DFT results

LiAgC₂ (P6̄m2), (0001) biaxial strain, ε = +1.5% by MACE-MPA-0 (machine-learned potential) → volume 18.4 Å³ per atom
Ti₅S₂Se₈ (C2/m) by rev-vdW-DF2 → density of states within about 0.4 eV of the Fermi level 0.360 states/eV per atom
C₁₂H₁₁Cl₃CoN₆ (P1̄), at 3 GPa by r2SCAN+D3(BJ) → volume 10.1 Å³ per atom; vs measured: C12H11Cl3CoN6 (P-1) at ambient pressure: volume 11.87 Å³/atom (100 K, diffraction)
NbWMoSe₆ (Cm), (010) biaxial strain, ε = -1% by r2SCAN+D3(BJ) → longest distance from Mo to its first shell of neighbours 2.536 Å, strain normal to the (010) plane 0.329 %
C₁₀H₆F₆N₂O₂ (P1̄) by r2SCAN+D3(BJ) (remark: doubtful) → hole mass (harmonic mean over directions) 5.845 m_e
W3MoSe4Te4 (Pm) by rev-vdW-DF2 → density of states within about 0.4 eV of the Fermi level 0.300 states/eV per atom
Nb₆MnIn (Pm3̄) by PET-OMat-S (machine-learned potential) → lowest optical phonon at the zone centre (negative if imaginary) 74.91 cm⁻¹
V₆Zn₂N (P4/mmm), in the Ni₆Zn₂N lattice by rSCAN → density of states within about 0.2 eV of the Fermi level 0.704 states/eV per atom
Ba₂IrO₆ (Fm3̄m), (110) biaxial strain, ε = +4.5% by HISS (remark: doubtful: the cells may be in different spin or electronic states, so their differences needn't come from the stated change) → density of states within about 0.2 eV of the Fermi level 0.380 states/eV per atom, energy relative to the unstrained cell 7.000 meV/atom, mean in-plane stress, positive in tension 3.569 GPa
TiVO₄ (I4₁md), under uniaxial strain of -1% in the [100] direction by AM05 → magnetic moment 0.17 μB per atom
InScBi (P4/nmm) by hybrid DFT (HSE06) → density of states within about 0.2 eV of the Fermi level 0.609 states/eV per atom
Ga₂STe₂ (Imm2), (100) biaxial strain, ε = -0.75% by PET-OMAD-S+D3(BJ) (machine-learned potential) → volume 25.6 Å³ per atom
Hf₄S₅Te₃ (P3m1) by r2SCAN+rVV10 (remark: doubtful: it includes the strain energy of another functional's geometry) → formation energy -1.51 eV per atom
AsSe (P2₁/c), under uniaxial strain of +2% in the [010] direction by r2SCAN+D3(BJ) → hole mass (harmonic mean over directions) 0.841 m_e
CdHg₄SeTe₄ (Imm2), (001) biaxial strain, ε = -3% by r2SCANh → energy relative to the unstrained cell 8.135 meV/atom, mean in-plane stress, positive in tension -1.312 GPa
AlTi₂NbN₄ (R3m) by SevenNet-0 (machine-learned potential) → lowest optical phonon at the zone centre (negative if imaginary) 113.6 cm⁻¹
Co₂Pd₆Ni (Fmmm), (001) biaxial strain, ε = -0.75% by DFT (r2SCAN) → lattice constant a 3.807 Å, lattice constant b 11.15 Å, lattice constant c 11.64 Å, density 10.95 g/cm³, mean distance to the nearest neighbour 2.591 Å, shortest distance from Pd to its first shell of neighbours 2.590 Å
Nb5B6 (Cmmm), +1% biaxial strain in the (001) plane by DFT (r2SCAN) → longest distance from Nb to its first shell of neighbours 2.608 Å, strain normal to the (001) plane -0.639 %
Cr2Ru3Rh3Hg4 (Pmmm) by DFT-PBEsol → density of states within about 0.4 eV of the Fermi level 1.087 states/eV per atom, spin polarisation near the Fermi level 8.12 %, largest spin moment on one atom 1.125 μB
C₄H₅PO₄S (P1̄) by r2SCAN+rVV10 → lowest optical phonon at the zone centre (negative if imaginary) 48.31 cm⁻¹
Mg₄PdZn₂ (R3̄m) by BEEF-vdW → volume 19.4 Å³ per atom
HfMo₂VO₈ (C222) by PET-OMat-S (machine-learned potential) (remark: not the ground state) → volume 13.1 Å³ per atom
Al9In3N2 (P-3m1) by DFT (r2SCAN) → density 4.208 g/cm³, mean distance to the nearest neighbour 2.431 Å, lattice constant a 6.097 Å, lattice constant c 7.542 Å, mean distance from the Al site to its first shell of neighbours 2.365 Å
Sc₅RhAu₄ (P4/mmm) by PET-OMat-S (machine-learned potential) → bulk modulus 109 GPa
InTaO₄ (C2) by SCAN+rVV10 (remark: doubtful: it includes the strain energy of another functional's geometry) → energy relative to the P2/c order 42.30 meV/atom
InBi (P-6m2), -2% uniaxial strain along [0001] by hybrid DFT (HSE06) (remark: doubtful) → energy relative to the unstrained cell 4.146 meV/atom
MnZnF₄ (P1̄) by DFT-PBEsol (remark: not the ground state) → longitudinal speed of sound in a polycrystal 5.327 km/s, transverse speed of sound in a polycrystal 2.473 km/s, elastic Debye temperature 361.6 K
NbCo₂Pt (P4/mmm), in the VCo₂Pt lattice by r2SCAN-L → calculated band gap 0.00 eV
NaScTe₂ (R3̄m) by DFT (r2SCAN) → elastic constant C13 19.70 GPa, elastic constant C33 52.76 GPa, elastic constant C44 20.44 GPa, Poisson's ratio (Hill average) 0.238, longitudinal speed of sound in a polycrystal 3.755 km/s, transverse speed of sound in a polycrystal 2.203 km/s
CaMgGa₂Al (I4̄m2) by WC (remark: doubtful: it includes the strain energy of another functional's geometry) → formation energy -0.38 eV per atom
Mo2CoPtAl8 (R3), -4.5% biaxial strain in the (10-10) plane, other dimensions held by DFT (r2SCAN) → density of states within about 0.4 eV of the Fermi level 0.300 states/eV per atom, mean in-plane stress, positive in tension -21.01 GPa
C6H18AlCl3N2 (Pnma), +2% uniaxial strain along [100], other dimensions held by optB88-vdW (remark: doubtful: the result may have an error that comes from the set-up or the analysis) → electron effective mass 1.36 electron masses